Calculated properties

[PBE0] SiGe (R3m): computed direct band gap = 1.690 eV
[RPBE] rock salt ScN (remark: doubtful: the gap is so narrow that the bands may be crossed or inverted): computed direct band gap = 1.008 eV; vs lab value: smallest direct gap = 2.1 eV (rock-salt)
[HSE06@PBE] ordered In₀.₈Ga₀.₂P (Imm2), +1.5% uniaxial deformation along [001]: computed direct band gap = 1.411 eV; vs lab value: unstrained In0.8Ga0.2P (alloy, F-43m): band gap = 1.54 eV (single crystal, 300 K, direct, absorption)
[r2SCAN] InGa₂As₂Sb (I4̄m2) (remark: doubtful: the gap is so narrow that the bands may be crossed or inverted): computed direct band gap = 0.055 eV
[PBEsol] ordered Sc₀.₈Al₀.₂N (R3̄m), ε_biax = -2.4% in the (0001) plane (remark: doubtful: the gap is so narrow that the bands may be crossed or inverted): computed direct band gap = 1.048 eV
[HSE06] ordered Ge₀.₉Si₀.₁ (I4̄m2): computed direct band gap = 0.980 eV
[HSE06@PBE] LuBiAl₂O₆ (P4/mmm): computed direct band gap = 4.499 eV
[r2SCAN] Sc₃BN₄ (Pm): computed direct band gap = 1.202 eV
[HSEsol] rhombohedral NaNbO₃ (R3c): computed direct band gap = 4.079 eV; vs lab value: NaNbO3 (Pbcm): smallest direct gap = 4.45 eV (295 K, spectroscopic ellipsometry)
[r2SCAN] InGaAlP3 (Cm), +1.6% biaxial strain in the (100) plane: computed direct band gap = 1.903 eV
[PBEsol+U] scheelite-type YVO₄: computed direct band gap = 2.940 eV; vs lab value: YVO4 (I41/amd): band gap = 3.8 eV
[HSE06] AlB3N4 (P-6m2): computed direct band gap = 3.777 eV
[LDA] Hf4S5Se3 (Cm), at 4 GPa (remark: doubtful: the gap is so narrow that the bands may be crossed or inverted): computed direct band gap = 0.210 eV
[r2SCAN] ordered Sc₀.₇₅Al₀.₂₅N (P4̄3m): computed direct band gap = 2.900 eV
[HSE06@PBE] GaAlPAs (R3m): computed direct band gap = 2.011 eV
[PBE] cubic BaZrO3 (Pm-3m), -0.75% biaxial strain in the (001) plane: computed direct band gap = 3.366 eV; vs lab value: unstrained BaZrO3 (cubic perovskite, Pm-3m): smallest direct gap = 4.89 eV (UV-visible transmittance)